Q: What does DFT-PBE give for hafnon (HfSiO₄)?
A: The average volume per atom is 11.0 Å3/atom.
As measured, it has a volume of 10.73 Å³/atom (diffraction).

Task: estimate the DFT-r2SCAN result for TiPtSi₂ in Pmn2₁, orthorhombic.
Answer: density of states N(E) averaged over approximately EF ± 0.2 eV 0.378 states/eV per atom

Q: What does DFT-PBEsol give for CdMg₂ZnO₄ in Amm2, orthorhombic?
A: The computed electronic band gap is 1.45 eV.

Q: What does DFT-r2SCAN give for a tin-for-titanium substitution (Sn_Ti) in HfTiO₄ in I4₁md, tetragonal (on 1 of 6 sublattice sites)?
A: The lattice parameter along the a axis is 6.688 Å, the unit-cell edge length c is 6.210 Å, the average of the 6 shortest interatomic distances from the doping site is 2.062 Å and the volume change per atom is 1.287 %.

Q: What does revPBE give for β-Ge₃N₄ in P6₃/m, hexagonal (remark: doubtful: it includes the strain energy of another functional's geometry)?
A: The enthalpy of formation is 0.16 eV per atom.
In experiments on Ge3N4 (phase not stated), the formation enthalpy is -0.0973 eV/atom (298 K).

Task: estimate the DFT-PBE result for rhombohedral Cr₂S₃.
Answer: largest local magnetic moment (spin contribution) 2.809 μ_B
In the lab, it shows an ordered moment of 1.82 μB (β, for Cr, 4.2 K, Cr III site).

Q: What does DFT-r2SCAN give for the (010) InAl₂GaAs₃Sb surface in Cm, monoclinic (4.2 Å thin film)?
A: The ionisation energy is 5.54 eV.

Q: What does PBE+D3(BJ) give for an isolated sheet of ZrPI in P3m1, trigonal (4-layer-thick film)?
A: The computed electronic band gap is 0.00 eV.

Q: What does MACE-MPA-0 (machine-learned potential) give for a neutral phosphorus antisite on the indium site (P_In) in InGa₂AlP₄ in Amm2, orthorhombic (32-atom simulation cell, with respect to the elemental phases)?
A: The ΔEf is 1.56 eV.

Task: estimate the DFT-r2SCAN result for In₆P₄SbAs in Cm, monoclinic.
Answer: average volume per atom 27.6 Å3/atom

Q: What does PBEsol+SOC give for the (0001) ω-Zr surface (11.4 Å thin film)?
A: The density of states N(E) averaged over approximately EF ± 0.2 eV is 1.257 states/eV per atom.

Q: What does MACE-MPA-0 (machine-learned potential) give for In₆Ga₂P₆AsSb in Cm, monoclinic?
A: The enthalpy of formation is -0.24 eV per atom.

Q: What does HSE06@PBE give for In₃GaTeSe₃ in P3m1, trigonal?
A: The computed largest energy gap near the Fermi level is 0.870 eV and the computed E_LUMO − E_HOMO is 0.870 eV.

Task: estimate the RPBE result for the (010) CoNiGe₂ surface in Pmn2₁, orthorhombic (10.7 Å thin film).
Answer: E_vac − EF 4.51 eV

Task: estimate the WC result for Ga₅P₂As₃ in Imm2, orthorhombic (remark: doubtful: it includes the strain energy of another functional's geometry).
Answer: enthalpy of formation -0.35 eV per atom

Q: What does DFT-PBE give for the (110) B2 CsI surface (13.2 Å thin film)?
A: The specific surface energy is 0.10 J/m².

Task: estimate the B3LYP result for a neutral O vacancy in alpha-quartz GeO2 in P3221 (27-atom cell).
Answer: computed largest energy gap near the Fermi level 5.250 eV and computed E_LUMO − E_HOMO 5.250 eV
In the lab, undoped GeO2 (hexagonal, quartz type, P3121) shows a band gap of 6.6 eV.

Q: What does revPBE give for a (110) surface slab of KCl (roughly 11 Å in thickness, outermost K sites occupied by Ag)?
A: The ionisation energy is 6.61 eV.

Task: estimate the AM05 result for a germanium-for-silicon substitution (Ge_Si) in HfVSi in P4/nmm, tetragonal (on 1 of 8 sublattice sites).
Answer: density of states N(E) averaged over approximately EF ± 0.4 eV 0.475 states/eV per atom

Q: What does PET-OMat-S (machine-learned potential) give for CsKBr₂ in R3̄m, rhombohedral?
A: The average volume per atom is 43.9 Å3/atom.

Task: estimate the PBE+U result for an isolated sheet of CoNiBr₄ in C2/m, monoclinic (2-layer-thick film).
Answer: ionisation energy 6.43 eV

Task: estimate the DFT-r2SCAN result for GdErV2O8 in I-4m2 (remark: doubtful: it includes the strain energy of another functional's geometry).
Answer: mixing enthalpy with respect to I41/amd ErVO₄ and I41/amd GdVO₄ 2.685 meV/atom

Q: What does rev-vdW-DF2 give for MoGeSi in I4mm, tetragonal?
A: The density of states N(E) averaged over approximately EF ± 0.2 eV is 0.126 states/eV per atom.

Q: What does DFT-PBEsol give for a neutral native lanthanum interstitial (Laᵢ) in LaYO₃ in P3m1, trigonal (30 atoms/cell)?
A: The largest displacement magnitude among host-lattice atoms is 0.337 Å.

Task: estimate the DFT (LDA) result for an isolated sheet of Al₂SeS in P6₃mc, hexagonal (1 layer thick).
Answer: ionisation energy 6.06 eV

Q: What does PBE+D3(BJ) give for Sb substituting for Se (site 4 of 5) in HfTi4Se10 in P-3m1 (3.33% Sb)?
A: The lattice parameter along the a axis is 3.531 Å, the unit-cell edge length c is 29.47 Å, the average of the 3 shortest interatomic distances from the doping site is 2.788 Å and the volume change per atom is 0.118 %.

Task: estimate the DFT-PBE result for NaLiMgC₂O₆ in R3, rhombohedral.
Answer: computed electronic band gap 4.22 eV

Task: estimate the DFT-PBE result for the (001) surface of Ti2NbCN2 in Immm (18.3 Å film).
Answer: density of states N(E) averaged over approximately EF ± 0.2 eV 0.428 states/eV per atom

Q: What does DFT-PBEsol give for Sc₂TiSiO₇ in Cm, monoclinic?
A: The Hill-averaged shear modulus GH is 57.58 GPa, the E_VRH is 152.7 GPa, the maximum zone-centre phonon frequency ω_max of the modelled cell is 994.7 1/cm, the mixing enthalpy with respect to C2/m Sc₂Si₂O₇ and C2/m Sc₂Ti₂O₇ is 7.624 meV/atom, the Voigt-Reuss-Hill Poisson ratio ν_VRH is 0.326 and the longitudinal sound velocity vl (polycrystalline) is 8.067 km/s.

Q: What does HSE06@PBE give for the (010) Mg₃Zn₂O₅ surface in Immm, orthorhombic (4.2 Å thin film)?
A: The computed smallest direct gap is 4.043 eV.

Task: estimate the LAK result for a neutral missing niobium atom (v_Nb) in TiNbB₂ in Amm2, orthorhombic (28 atoms/cell).
Answer: density of states N(E) averaged over approximately EF ± 0.4 eV 0.406 states/eV per atom

Task: estimate the DFT-PBE result for the (112̄0) Cd₂SSe surface in P3m1, trigonal (8.6 Å thin film).
Answer: ⟨dNN⟩ 2.548 Å, separation of the film's two opposite outermost atomic planes 7.044 Å and shortest interatomic distance d_min 2.483 Å